DFT results

SrAuCuSi<sub>2</sub> (I-4m2), +1.6% uniaxial deformation along [001], cell otherwise fixed by DFT (r2SCAN) → theoretical electronic band gap 0.0 eV
ScAg<sub>4</sub>Al (F-43m), with the lattice vectors of ScCu<sub>4</sub>Al by DFT-PBEsol → theoretical electronic band gap 0.0 eV
Ca<sub>5</sub>Mg (P4/mmm) by OFR2 → theoretical electronic band gap 0.0 eV
Cs2Rb2Li2BiSb (Pm) by TASK → theoretical electronic band gap 2.4 eV
Al<sub>2</sub>SiO<sub>5</sub> (Cmcm), with the lattice vectors of Al<sub>2</sub>TiO<sub>5</sub> by DSH → theoretical electronic band gap 8.3 eV; vs experiment: unstrained Al2SiO5 (Pnma): band gap 9.1 eV (single crystal, XPS valence edge plus core-level electron energy loss onset)
YSc<sub>2</sub>Ga<sub>3</sub>N<sub>6</sub> (P-3m1), with the lattice vectors of YSc<sub>2</sub>Al<sub>3</sub>N<sub>6</sub> by hybrid DFT (HSE06) → theoretical electronic band gap 1.3 eV
Ba<sub>2</sub>CdCu (R3m) by DFT-PBEsol → theoretical electronic band gap 0.0 eV
InCuSb (F-43m), with the lattice vectors of AgCuSb by hybrid DFT (HSE06) → theoretical electronic band gap 0.0 eV
elemental fluorine (F) (Fmmm), at 2 GPa by DFT (LDA) → theoretical electronic band gap 1.6 eV
tetradymite Bi<sub>2</sub>Te<sub>2</sub>S, +2.4% shear deformation between [11-20] and [0001] by rVV10 (remark: doubtful: the gap is so narrow that the bands may be crossed or inverted) → theoretical electronic band gap 0.1 eV; vs experiment: unstrained Bi2Te2S (R-3m): band gap 0.22 eV (polycrystal, from the Seebeck coefficient against temperature)
Ga<sub>2</sub>AlTe<sub>3</sub> (C2/m), -1.2% axial strain in the [010] direction by MVS → theoretical electronic band gap 2.1 eV
ScAuS<sub>2</sub> (R3m) by DFT-PBEsol → theoretical electronic band gap 0.4 eV
Hg<sub>2</sub>Cl<sub>3</sub>I (Pmm2) by HISS → theoretical electronic band gap 2.4 eV
Cd<sub>2</sub>GeSiAs<sub>4</sub> (I-4), at 1.5 GPa by DD-r2SCANH → theoretical electronic band gap 1.1 eV
In<sub>4</sub>AlPAs<sub>4</sub> (Imm2), at 4.5 GPa by GW (G0W0@PBE) → theoretical electronic band gap 1.2 eV
Sr2AgAuO4 (C2/m), +1% biaxial strain in the (100) plane by hybrid DFT (HSE06) → theoretical electronic band gap 1.9 eV
silver(I) dicyanamide (AgC<sub>2</sub>N<sub>3</sub>) (Pnma) by hybrid DFT (HSE06) → theoretical electronic band gap 4.9 eV
Sc<sub>3</sub>RuAl<sub>3</sub>Sn<sub>2</sub> (P-62m) by r2SCAN+rVV10 → theoretical electronic band gap 0.0 eV
CsCuAlF<sub>6</sub> (C2), with the lattice vectors of CsAgAlF<sub>6</sub> by hybrid DFT (HSE06) → theoretical electronic band gap 4.7 eV
As<sub>3</sub>O<sub>4</sub>I (P4/mmm) by optB88-vdW → theoretical electronic band gap 0.0 eV
ZnTl<sub>2</sub>SiSe<sub>4</sub> (I-42m) by DD-RSH-CAM+SOC → theoretical electronic band gap 1.0 eV
α-dimagnesium tricarbide by DD-RSH-CAM+SOC → theoretical electronic band gap 3.0 eV
TaNi<sub>6</sub>Cd (P4/mmm) by LAK → theoretical electronic band gap 0.0 eV
AgSr<sub>2</sub>Br<sub>5</sub> (C2/c) by DFT (LDA) → theoretical electronic band gap 2.1 eV
BeMg<sub>4</sub>Se<sub>5</sub> (I-4) by hybrid DFT (HSE06) → theoretical electronic band gap 3.7 eV
In<sub>2</sub>Al<sub>5</sub>P<sub>3</sub>As<sub>4</sub> (R3m), -4.5% uniaxial deformation along [0001], cell otherwise fixed by r2SCAN+D4 → theoretical electronic band gap 1.4 eV
Sc2TaNbO8 (P-1) by vdW-DF3-opt1 → theoretical electronic band gap 2.3 eV
elemental tin (Sn) (Fm-3m) by WC → theoretical electronic band gap 0.0 eV; vs experiment: Sn (α): band gap 0.0 eV (0 K, direct)
Pb3O4 (P21/c) by r2SCAN+rVV10 → theoretical electronic band gap 2.4 eV; vs experiment: Pb3O4 (P42/mbc): band gap 2.1 eV (diffuse reflectance spectroscopy)
Hg<sub>2</sub>GeSiAs<sub>4</sub> (I-4), -1% axial strain in the [001] direction by PBEsol+D3 → theoretical electronic band gap 0.0 eV
PdPtH<sub>6</sub> (R-3), biaxial ε<sub>∥</sub> = +1.6%, (10-10) plane by hybrid DFT (HSE06) → theoretical electronic band gap 0.0 eV
orthorhombic zirconium(IV) molybdate, +2% axial strain in the [001] direction by DD-RSH-CAM → theoretical electronic band gap 6.5 eV